{"formula": "CaPdBi₂O₆", "sg": "R3", "xc": "HISS", "calculated band gap [eV]": 2.96}
{"formula": "InGa₂Sb₃", "sg": "I4̄m2", "case": "at 2 GPa", "xc": "PBEsol", "remark": "without LO-TO splitting", "top optical phonon [cm⁻¹]": 220}
{"formula": "C15 TiCo₂", "case": "+2% biaxial strain in the (110) plane", "measured": "unstrained TiCo2 (Fd-3m): volume 12.55 Å³/atom (diffraction)", "xc": "HSE06", "volume [Å³ per atom]": 11.9}
{"formula": "InGa₄Al₂As₇", "sg": "R3m", "xc": "PBE0+SOC", "calculated smallest direct gap [eV]": 1.648}
{"formula": "CaGa2", "sg": "P63/mmc", "xc": "PBEsol", "resistivity from phonons at 300 K (in the basal plane) [μΩ cm]": 19.88, "resistivity from phonons at 300 K (along c) [μΩ cm]": 48.25, "electron-phonon coupling constant λ": 0.123, "electrons' mean free path at 300 K [nm]": 24.36}
{"formula": "FeCuN", "sg": "P4/nmm", "case": "at 4 GPa", "xc": "PBEsol", "density of states within about 0.2 eV of the Fermi level [states/eV per atom]": 0.792, "spin polarisation near the Fermi level [%]": -47.05, "largest spin moment on one atom [μB]": 1.716}
{"formula": "CrMn₂Pt", "sg": "P4/mmm", "xc": "optB88-vdW", "remark": "doubtful", "energy of formation [eV per atom]": -0.17}
{"formula": "Sr₂Lu₂Cu₂Se₃S₃", "sg": "Cm", "xc": "PBEsol", "volume [Å³ per atom]": 21.6}